Simulation summary

Formula  Space group  Case  measured  Method  Remark  Result
ordered Ca0.75Sr0.25(111)  Pm-3m  6.4 Å thick  -  PBEsol  -  E_surf 0.46 J m⁻²
magnesium cadmium oxide (Mg2CdO3)  C2/m  (100) surface plane, 13.2 Å thick  -  PBEsol  -  average nearest-neighbor distance ⟨d_NN⟩ 2.122 Å; film thickness (nucleus to nucleus) 11.16 Å; shortest interatomic contact 2.020 Å
tungsten molybdenum carbide (WMo2C3)  P-6m2  tungsten-site chromium (Cr_W), substitution level 1/4  -  MACE-MPA-0 (machine-learned potential)  -  energy of substitution 0.57 eV
Bi1 Sb3 Se2 Te4(010)  Cm  6.3 Å thick  -  PBE  -  E_vac − E_VBM 4.87 eV
InGaPAs  Cm  (010) surface, 8.2 Å film  -  PBE  -  E_vac − E_VBM 5.19 eV
MgCd5S3Se3  P3m1  neutral Cd vacancy (site 5 of 5), 36-atom cell  -  PBE  -  average outward movement of the atoms coordinating the defect site -0.025 Å; maximum atomic displacement in the host lattice 0.264 Å
niobium tungsten molybdenum sulfide (NbWMo2S8)  P-6m2  -  -  PBE+D3(BJ)  doubtful: the cell and its end members may not have kept one structure  energy of mixing ΔE_mix (reference states: WMoS4 and NbMoS4, both in space group P-6m2) 3.659 meV atom⁻¹
4H-Ag  P63/mmc  -  volume = 18.04 Å³/atom (diffraction)  PBEsol  -  V/N 16.7 Å3/atom